Computed values

SevenNet-0 (machine-learned potential) predicts that a sheet of tin monoxide (remark: without LO-TO splitting) has a top zone-centre optical mode of 388 cm⁻¹.
DFT-PBE predicts that corundum-type In2O3 in R-3c (+2% biaxial strain in the (0001) plane, other dimensions held) (remark: without LO-TO splitting) has a top zone-centre optical mode of 527 cm⁻¹. Experimentally, unstrained In2O3 (R-3c) has a highest zone-centre phonon of 590.3 cm⁻¹ (powder, room-temperature Raman scattering).